We ran optB88-vdW on NaCl-type strontium selenide (-3.6% biaxial strain in the (001) plane) and found that its volume is 28.8 Å³/atom. Measurements on unstrained SrSe (Fm-3m) find a volume of 30.23 Å³/atom (diffraction).
When ZrWN (zirconium tungsten nitride) (P3m1, trigonal) is calculated with DFT-r2SCAN, the volume is 13.9 Å³/atom.
We ran DFT-r2SCAN on RbO3Br (R3m, rhombohedral) (-0.5% biaxial strain in the (0001) plane) and found that its volume is 17.8 Å³/atom.
When Rh2LaB2C (I4/mmm, tetragonal) is calculated with DFT-PBEsol, the volume is 12.7 Å³/atom.
We ran DFT-PBEsol on lithium fluoride (LiF) and found that its volume is 8.0 Å³/atom. In the lab, it shows a volume of 8.17 Å³/atom (diffraction).
When MgZn2O3 (I-4m2) (+1% biaxial strain in the (100) plane) is calculated with DFT (LDA), the volume is 11.7 Å³/atom.
When cubic boron arsenide (-2.25% uniaxial strain along [110]) is calculated with GFN1-xTB (tight binding), the volume is 12.9 Å³/atom. As measured, unstrained BAs (F-43m) has a volume of 13.63 Å³/atom (diffraction).
When ordered Li2Se0.25S0.75 (Pm-3m, cubic) is calculated with DFT-PBEsol, the volume is 15.7 Å³/atom.
When cubic titanium carbide (+2.4% biaxial strain in the (001) plane) is calculated with MACE-MPA-0 (machine-learned potential), the volume is 10.6 Å³/atom. Experimentally, unstrained TiC (Fm-3m) has a volume of 10.13 Å³/atom (diffraction).
We ran SevenNet-0 (machine-learned potential) on Cs2SiF6 (Fm-3m) and found that its volume is 20.7 Å³/atom. Measurements on it find a volume of 19.52 Å³/atom (diffraction).
When BaHgO2 (R-3m) (-1.5% biaxial strain in the (0001) plane) is calculated with DFT (LDA), the volume is 21.5 Å³/atom. In experiments on unstrained BaHgO2 (P6322), the volume is 20.59 Å³/atom (diffraction).
When rutile magnesium fluoride (at 6 GPa) is calculated with DFT (LDA), the volume is 10.1 Å³/atom. In the lab, MgF2 (P42/mnm) at ambient pressure shows a volume of 10.73 Å³/atom (diffraction).
We ran DFT (LDA) on AuBiIn (F-43m) and found that its volume is 25.2 Å³/atom.
We ran DFT-PBE on tantalum phosphide (TaP) (I41md, tetragonal) and found that its volume is 15.9 Å³/atom.
When wurtzite cadmium selenide (P63mc, hexagonal) is calculated with rSCAN, the volume is 28.7 Å³/atom. As measured, it has a volume of 28.05 Å³/atom (diffraction).
We ran DFT-r2SCAN on ordered Sc0.5Al0.5N (P-4m2, tetragonal) and found that its volume is 12.4 Å³/atom.